monoclinic Ba<sub>3</sub>Zn<sub>2</sub>Sb<sub>4</sub> (space group C2/m) | MACE-MPA-0 (machine-learned potential) | E<sub>form</sub> -0.8 eV per atom
orthorhombic Li<sub>2</sub>SiSSe<sub>2</sub> (space group Cmc2<sub>1</sub>) | PET-OMAD-S (machine-learned potential) | E<sub>form</sub> -0.9 eV per atom
WC-type RuB, +3.6% biaxial strain in the (11-20) plane, other dimensions held | HLE17 | average DOS within approximately ±0.2 eV of the Fermi level 0.349 states/eV per atom | average v<sub>F</sub> 5.672 10⁵ m/s
ThSi2-type YSi2 (space group I41/amd), +3% biaxial strain in the (110) plane, other dimensions held | DFT (PBEsol) | min. optical phonon freq. at Γ (imag. as negative) 86.57 cm⁻¹
rhombohedral LaAlO<sub>3</sub> (space group R-3c) | r2SCAN meta-GGA | ω<sub>max</sub>(Γ) of the simulation cell 767.2 cm⁻¹
SrV2O6 (space group C2/m), at 2 GPa | r2SCAN meta-GGA | mean atomic volume 13 A^3/atom; vs experiment: SrV2O6 (Pnma) at ambient pressure: volume 12.49 Å³/atom (diffraction)
orthorhombic C<sub>4</sub>N<sub>6</sub> (space group Cmce), at 4 GPa | rVV10 | min. optical phonon freq. at Γ (imag. as negative) 83.93 cm⁻¹
beta-Ti<sub>3</sub>Au (space group Pm-3n) | r2SCAN meta-GGA (remark: without LO-TO splitting) | highest Γ-point phonon frequency 313 cm⁻¹